Computed values

[GGA-PBEsol] InScO3 (No. 161): compression modulus = 175 GPa
[GGA-PBE] ordered Ba0.5Ca0.5Sb2 (No. 6), biaxially strained by -0.8% in the (001) plane: V/N = 32.5 Å³ per atom
[GW (G0W0@PBE)] ordered Hf0.5Zr0.5O2 (No. 115), biaxially strained by +2.4% in the (001) plane: computed minimum direct band gap = 5.411 eV
[HSE06] TaNbS2Se2, sheet: computed band-gap energy = 0.00 eV
[LDA (VWN)] chloromagnesite (MgCl2), +2.4% biaxial strain in (0001), no Poisson relaxation: computed band-gap energy = 4.90 eV; vs measured: unstrained MgCl2 (R-3m): band gap = 9.2 eV
[GGA-PBEsol] AlGaIn2N4 (No. 156), biaxially strained by -0.8% in the (0001) plane: out-of-plane strain normal to (0001) = 0.479 %
[GGA-PBEsol] Sn3In3Au2Ni2 (No. 156), biaxially strained by +1.6% in the (10-10) plane: DOS near E_F (about ±0.2 eV) = 0.343 states/eV per atom, E_strain = 4.534 meV/atom, half-trace of the in-plane stress tensor (compression negative) = 2.183 GPa
[PBE+U] Fe3YBa2O7 (No. 12): net spin moment = 0.08 μB per atom
[LDA] Pb3SSe2 (No. 71) (remark: doubtful: it includes the strain energy of another functional's geometry): formation energy per atom = -0.53 eV per atom
[GGA-PBE] Fe4GeSi3 (R3) (remark: doubtful: the gap is so narrow that the bands may be crossed or inverted): computed minimum direct band gap = 0.146 eV
[r2SCAN+D3(BJ)] Mo4SSe7 (Pm), -1% uniaxial strain along [100]: computed band-gap energy = 0.97 eV
[r²SCAN] RbAgO (I4/mmm): lattice constant a = 10.05 angstrom, c = 5.802 angstrom, ρ_calc = 4.748 g/cm3, mean nearest-neighbour distance = 2.310 angstrom, minimum first-shell distance around O = 2.052 angstrom, first-shell O bond distance (max.) = 2.052 angstrom; vs measured: a = 10.025, c = 5.67 Å (diffraction)
[GGA-PBEsol] Sr2HfTiO6 (Amm2), -4.5% uniaxial strain along [010], other dimensions held: mean nearest-neighbour distance = 2.066 angstrom, minimum first-shell distance around Sr = 2.672 angstrom, first-shell Sr bond distance (max.) = 3.043 angstrom
[r²SCAN] AuCu3-type Tl3Y (No. 221): compression modulus = 56 GPa
[rigid-ion Morse (force field)] Mg4SnSiO8 (C2/m): compression modulus = 147 GPa
[GGA-PBEsol] AlInScN3 (No. 44), +2.4% uniaxial deformation along [001]: hole effective mass (harmonic mean over directions) = 0.514 m0, E_strain = 6.142 meV/atom, uniaxial stress σ (positive in tension) = 7.773 GPa
[LDA] LiNbO3-type SnMgO3, external pressure of 5 GPa: computed minimum direct band gap = 2.802 eV
[GGA-PBE] NiCoSb6 (No. 12), biaxially strained by -2% in the (001) plane: DOS near E_F (about ±0.4 eV) = 0.397 states/eV per atom, E_strain = 9.497 meV/atom, half-trace of the in-plane stress tensor (compression negative) = -3.227 GPa
[GGA-PBEsol] Sc2YN3 (No. 139), biaxially strained by +2.4% in the (001) plane: E_strain = 16.96 meV/atom, half-trace of the in-plane stress tensor (compression negative) = 8.853 GPa
[GGA-PBE] ordered Mg0.5Zn0.5I2 (No. 141): formation energy per atom = -0.39 eV per atom
[PW91] InBN2 (No. 115): m_e* = 0.14 m0
[GGA-PBEsol] NiTi2S2Se2 (C2/m): computed band-gap energy = 0.00 eV
[PBE+U] Au8EuTmB2 (No. 191): lattice constant a = 5.842 angstrom, c = 7.573 angstrom
[vdW-DF-C09] beta-Ti3Au (Pm-3n): V/N = 16.0 Å³ per atom; vs measured: volume = 16.54 Å³/atom (diffraction)